Simulation summary

Compound & Symmetry & System & Method & Result & expt. \\
\hline
phenacite-type WLi$_{2}$O$_{4}$ & - & - & r²SCAN+rVV10 & energy of formation -2.4 eV per atom & formation enthalpy -1603.7 kJ/mol (hexagonal, 298 K) \\
GaAs & - & - & r²SCAN, at 300 K with vibrations & volume 23 Å³ per atom & volume 22.59 Å³/atom (diffraction) \\
orthorhombic FeLa$_{4}$Sb$_{2}$S$_{10}$ & Pbcm & r2SCAN-optimized structure & B3LYP & theoretical band gap 2.3 eV & FeLa4Sb2S10 (phase not stated): optical gap 1.0 eV \\
tetragonal spinel LiZnNbO4 & P4322 & - & HSE06 & lattice constant a 6.078 Å; lattice constant c 8.384 Å & a = 6.098 Å (tetragonally distorted spinel) \\